With LDA, we obtain for Ge4 S1 Se2 Te1 (Pm) a volume of 22.1 Å³ per atom.

With GFN1-xTB (tight binding), we obtain for As1 Ga3 In3 P5 (Cm) (superlattice with 2/2 periodicity) a volume of 24.3 Å³ per atom.

Calculations on ordered Zr0.5Ti0.5Cl4 (P-1) (superlattice with 2/2 periodicity) with MACE-MPA-0+D3(BJ) (machine-learned potential) yield a volume of 27.1 Å³ per atom.

Calculations on body-centered cubic vanadium with PET-MAD-S 1.6 (machine-learned potential) yield a volume of 13.5 Å³ per atom. In experiments on it, the volume is 13.94 Å³/atom (diffraction).

With PBEsol, we obtain for As1 Cd1 La1 Li1 Sb1 (Pmmm) (superlattice with 1/1 periodicity) a volume of 23.2 Å³ per atom.

Calculations on ordered AlSb0.5As0.5 (P-4m2) (superlattice with 3/3 periodicity) with LDA yield a volume of 25.2 Å³ per atom.

Calculations on Hf2GeSiO8 (I-4) with PBE yield a volume of 10.2 Å³ per atom.

Calculations on BaSrTi2O6 (BST50) (P4/mmm) (superlattice with 1/1 periodicity) with SevenNet-l3i5 (machine-learned potential) yield a volume of 12.7 Å³ per atom.

With PBEsol, we obtain for ThNBr (thorium nitride bromide) (P4/nmm) (remark: doubtful: it relaxed to a cell whose proportions differ from the given one's by over 8%) a volume of 20.6 Å³ per atom.

Calculations on As1 Cd4 Cl2 P1 (Pm) (superlattice with 2/2 periodicity) with PBE yield a volume of 30.7 Å³ per atom.

Calculations on Ag2 Th1 (P6/mmm) with r²SCAN+D3(BJ) yield a volume of 22.4 Å³ per atom. When Ag2 Th1 (P6/mmm) is measured, the volume is 22.65 Å³/atom (diffraction).

With PBE, we obtain for Mo (Im-3m) a volume of 15.8 Å³ per atom. Experimentally, it has a volume of 15.57 Å³/atom (diffraction).

With PBEsol, we obtain for Al3 As2 In1 P2 (Amm2) (superlattice with 3/3 periodicity) a volume of 22.8 Å³ per atom.

With PBE, we obtain for TaP2 (tantalum diphosphide) (I4/mmm) a volume of 14.4 Å³ per atom.

With rev-vdW-DF2, we obtain for SnGeTeSe (Pm) a volume of 27.9 Å³ per atom.

With MACE-MPA-0 (machine-learned potential), we obtain for Pb2 S1 Se1 Sn2 Te2 (Pm) (superlattice with 1/1 periodicity) a volume of 31.3 Å³ per atom.

With SevenNet-0 (machine-learned potential), we obtain for YScIn2Al2N6 (P3m1) (2 + 2 superlattice) a volume of 11.6 Å³ per atom.

With LDA, we obtain for cubic strontium titanate (Pm-3m) a volume of 11.5 Å³ per atom. As measured, it has a volume of 11.91 Å³/atom (diffraction).

Calculations on C2 N2 Nb1 Ta1 Zr2 (Pm) (superlattice with 1/1 periodicity) with PBEsol yield a volume of 11.5 Å³ per atom.

Calculations on WO3 (P4/nmm) with PET-OMAD-S (machine-learned potential) yield a volume of 13.9 Å³ per atom. Experiment gives it a volume of 13.83 Å³/atom (diffraction).

With PBEsol, we obtain for Al2CO (R3m) a volume of 11.4 Å³ per atom.

With SevenNet-l3i5 (machine-learned potential), we obtain for GaBNAs (P3m1) a volume of 13.1 Å³ per atom.

With PBEsol, we obtain for As4 Bi1 Ga6 Sb1 (P-4m2) (superlattice with 1/1 periodicity) a volume of 25.5 Å³ per atom.

With PET-OMat-S+D3(BJ) (machine-learned potential), we obtain for Ba6 Bi2 N1 P1 (P-3m1) (superlattice with 1/1 periodicity) a volume of 37.6 Å³ per atom.

Calculations on Mo2S3Se (P3m1) with GFN1-xTB (tight binding) (remark: doubtful: it relaxed to a cell whose proportions differ from the given one's by over 8%) yield a volume of 18.5 Å³ per atom.

With PET-OMat-S (machine-learned potential), we obtain for WVO4 (Pnc2) a volume of 11.4 Å³ per atom.

Calculations on β-tellurium trioxide with SevenNet-0 (machine-learned potential) yield a volume of 12.1 Å³ per atom. Experimentally, it has a volume of 11.27 Å³/atom (diffraction).

With r²SCAN, we obtain for Pd (palladium) a volume of 15.0 Å³ per atom. Experiment gives it a volume of 14.71 Å³/atom (diffraction).

With PBEsol, we obtain for Al2GaP3 (P3m1) a volume of 20.4 Å³ per atom.

With GFN1-xTB (tight binding), we obtain for ordered Al0.5Ga0.5P (P-4m2) (superlattice with 2/2 periodicity) a volume of 22.0 Å³ per atom.

With PBE+D3(BJ), we obtain for HfSeS (P-3m1) (4 + 4 superlattice) a volume of 22.9 Å³ per atom.

With SevenNet-0 (machine-learned potential), we obtain for In2Al2SbAs2P (Pmm2) (3 + 3 superlattice) a volume of 27.1 Å³ per atom.